Calculated properties

Compound; Symmetry; System; observed; Theory; Result
Cd2SnO4; Pbam; -2.4% biaxial strain in the (100) plane; Cd2SnO4 (Pbam): a = 5.546, b = 9.888, c = 3.193 Å (diffraction, on the paper's own axes); HSE06; "lattice constant a 5.682 Å; lattice constant b 9.733 Å; lattice constant c 3.118 Å; density 7.850 g/cm³; mean distance to the nearest neighbour 2.123 Å; shortest distance from Cd to its first shell of neighbours 2.290 Å"
hexagonal HgScAu₂Si₂; P6̄m2; ε_biax = +4.5% in the (0001) plane; -; r2SCAN; "lattice constant a 4.418 Å; lattice constant c 6.860 Å; density 9.963 g/cm³; mean distance to the nearest neighbour 2.690 Å; shortest distance from Si to its first shell of neighbours 2.519 Å; longest distance from Si to its first shell of neighbours 2.845 Å"
LiPtAl2; Fm-3m; -; a = 5.991 Å (diffraction); PBEsol; "lattice constant a 6.037 Å; density 7.728 g/cm³; mean distance to the nearest neighbour 2.614 Å"
tetragonal magnesium indium selenide; P4̄2m; -; -; r2SCAN; "lattice constant a 5.817 Å; lattice constant c 5.940 Å; density 4.708 g/cm³; mean distance to the nearest neighbour 2.591 Å"
monoclinic Nb₂Co₂NiAl; P2/m; -; -; r2SCAN; "lattice constant a 4.294 Å; lattice constant b 2.730 Å; lattice constant c 7.106 Å; density 8.145 g/cm³; mean distance to the nearest neighbour 2.482 Å; mean distance from Nb to its 8 nearest neighbours 2.653 Å"
orthorhombic HfTi₂Rh₂NiAl₃; Amm2; -; -; r2SCAN; "lattice constant a 3.104 Å; lattice constant b 12.43 Å; lattice constant c 7.101 Å; density 7.512 g/cm³; mean distance to the nearest neighbour 2.541 Å"
orthorhombic dimanganese nitride; Pnnm; -; Mn2N (phase not stated): density 6.572 g/cm³ (X-ray density); r2SCAN; "lattice constant a 4.379 Å; lattice constant b 4.918 Å; lattice constant c 2.780 Å; density 6.873 g/cm³; mean distance to the nearest neighbour 1.951 Å; mean distance from N to its 6 nearest neighbours 1.960 Å"
monoclinic MgPb₅SSe₅; P2/m; ε_biax = +1.5% in the (001) plane; -; HSE06; "lattice constant a 7.523 Å; lattice constant b 4.324 Å; lattice constant c 10.29 Å; density 7.378 g/cm³; mean distance to the nearest neighbour 2.930 Å; shortest distance from S to its first shell of neighbours 2.942 Å"
tetragonal Hf₂SiPTe₂; P4̄m2; -; -; r2SCAN+D3(BJ); "lattice constant a 3.636 Å; lattice constant c 10.00 Å; density 8.431 g/cm³; mean distance to the nearest neighbour 2.737 Å; mean distance from P to its 8 nearest neighbours 2.637 Å"
V2MoRu; P4/mmm; -; -; r2SCAN; "lattice constant a 4.275 Å; lattice constant c 3.014 Å; density 9.011 g/cm³; mean distance to the nearest neighbour 2.615 Å"
tetragonal Nb₃IrNi₂; P4/mmm; -; -; r2SCAN; "lattice constant a 2.789 Å; lattice constant c 11.36 Å; density 11.05 g/cm³; mean distance to the nearest neighbour 2.720 Å; mean distance from Nb to its 12 nearest neighbours 2.753 Å"
L12 HfPt₃; -; -; -; r2SCAN; "lattice constant a 4.007 Å; density 19.72 g/cm³; mean distance to the nearest neighbour 2.833 Å; mean distance from Pt to its 12 nearest neighbours 2.833 Å"
monoclinic Sr₂CAs₂ClBr; Cm; [010] axis strained uniaxially by -1.5%; -; HSE06; "lattice constant a 9.001 Å; lattice constant b 5.373 Å; lattice constant c 8.975 Å; density 3.607 g/cm³; mean distance to the nearest neighbour 2.444 Å; shortest distance from C to its first shell of neighbours 1.748 Å"
tetragonal Zr₃SiO₈; I4̄2m; -; -; r2SCAN; "lattice constant a 4.966 Å; lattice constant c 10.46 Å; density 5.535 g/cm³; mean distance to the nearest neighbour 1.887 Å; mean distance from Zr to its 4 nearest neighbours 2.070 Å"
rhombohedral Cu₂SnCl₆; R3; ε_biax = +3% in the (0001) plane; -; r2SCAN+D3(BJ); "lattice constant a 6.545 Å; lattice constant c 17.42 Å; density 3.534 g/cm³; mean distance to the nearest neighbour 2.270 Å; shortest distance from Cl to its first shell of neighbours 2.237 Å; longest distance from Cl to its first shell of neighbours 2.249 Å"
B-tantalum(V) oxide; -; P = 9 GPa; "Ta2O5 (C2/c): a = 12.785, b = 4.854, c = 5.528 Å (X-ray powder diffraction, on the paper's own axes); Ta2O5 (rhombic) at ambient pressure: density 8.2 g/cm³"; r2SCAN; "lattice constant a 12.65 Å; lattice constant b 4.772 Å; lattice constant c 5.430 Å; density 9.316 g/cm³; mean distance to the nearest neighbour 1.882 Å; shortest distance from Ta to its first shell of neighbours 1.833 Å"
orthorhombic silicon(IV) sulfide; -; [100] axis strained uniaxially by -1.5%; "SiS2 (Ibam): a = 5.564 Å (structure determination, on the paper's own axes); unstrained SiS2 (orthorhombic, Ibam): density 2.02 g/cm³"; HSE06+D3; "lattice constant a 5.482 Å; lattice constant b 10.26 Å; lattice constant c 5.534 Å; density 1.967 g/cm³; mean distance to the nearest neighbour 2.125 Å; shortest distance from S to its first shell of neighbours 2.125 Å"
TeO3; Pnma; -; TeO3 (α): density 5.08 g/cm³; PBEsol; "lattice constant a 5.220 Å; lattice constant b 7.286 Å; lattice constant c 5.033 Å; density 6.093 g/cm³; mean distance to the nearest neighbour 1.927 Å"
B3NP2; Imm2; +3.6% uniaxial strain along [001]; -; r2SCAN; "lattice constant a 2.993 Å; lattice constant b 8.977 Å; lattice constant c 4.397 Å; density 3.047 g/cm³; mean distance to the nearest neighbour 1.737 Å; shortest distance from P to its first shell of neighbours 1.942 Å"
monoclinic Al₄SiGe₃P₄; Cm; ε_biax = +2% in the (001) plane; -; r2SCAN; "lattice constant a 19.82 Å; lattice constant b 3.980 Å; lattice constant c 6.685 Å; density 3.031 g/cm³; mean distance to the nearest neighbour 2.395 Å; shortest distance from Al to its first shell of neighbours 2.386 Å"
tetragonal Sn₂PbSi₅; P4̄2m; [001] axis strained uniaxially by -1.5%; -; r2SCAN; "lattice constant a 5.944 Å; lattice constant c 5.802 Å; density 4.739 g/cm³; mean distance to the nearest neighbour 2.481 Å; shortest distance from Sn to its first shell of neighbours 2.590 Å; longest distance from Sn to its first shell of neighbours 2.590 Å"
tetragonal Ag₈Al; I4/mmm; ε_biax = -3% in the (110) plane; -; r2SCAN; "lattice constant a 8.711 Å; lattice constant c 3.980 Å; density 9.814 g/cm³; mean distance to the nearest neighbour 2.787 Å; shortest distance from Al to its first shell of neighbours 2.768 Å; longest distance from Al to its first shell of neighbours 2.896 Å"
monoclinic MgHg₂S₃; Cc; -; -; HSE06; "lattice constant a 7.137 Å; lattice constant b 12.36 Å; lattice constant c 7.160 Å; density 5.825 g/cm³; mean distance to the nearest neighbour 2.489 Å; β of the conventional cell 109.6 °"
tetragonal MgZn₂O₃; I4̄m2; ε_biax = -2.25% in the (110) plane; -; r2SCAN; "lattice constant a 3.253 Å; lattice constant c 13.25 Å; density 4.815 g/cm³; mean distance to the nearest neighbour 1.963 Å; shortest distance from Mg to its first shell of neighbours 1.954 Å; longest distance from Mg to its first shell of neighbours 1.954 Å"